Calculated properties

Crystal & Space group & System & Functional & Volume [A^3/atom] & lab value \\
\hline
In2TiN3 & Cmmm & - & GGA-PBEsol & 12 & - \\
Hf1 In1 Pd2 & No. 123 & - & PET-OMat-S (machine-learned potential) & 18 & - \\
Nb10 Pd1 Pt1 & No. 12 & - & r²SCAN+SOC & 17 & - \\
orthorhombic MgSiN2 & - & under 6 GPa pressure & PET-OMAD-S (machine-learned potential) & 10 & - \\
TlVF8 & Amm2 & +1% uniaxial strain along [001] & r²SCAN & 13 & - \\
Al5 Co1 Pd3 Pt1 & No. 25 & - & r²SCAN & 14 & - \\
V2MoSn & Ama2 & +0.75% biaxial strain in the (010) plane & r²SCAN & 16 & - \\
Nb1 O6 Pb2 Y1 & No. 12 & (001)-plane biaxial strain: +1.6% & r²SCAN & 15 & - \\
PbMnC2O6 & R-3m & - & GGA-PBEsol & 12 & - \\
Co1 Ga5 U1 & No. 123 & +3% uniaxial deformation along [001] & r²SCAN+SOC & 17 & unstrained Co1 Ga5 U1 (P4/mmm): volume = 17.21 Å³/atom (diffraction) \\
Ni7Cd & Fm-3m & - & GGA-PBEsol & 11 & - \\
C1 O2 & No. 136 & under 1 GPa pressure & HSE06+D3 & 14 & C1 O2 (Pa-3) at ambient pressure: volume = 14.82 Å³/atom (150 K, diffraction) \\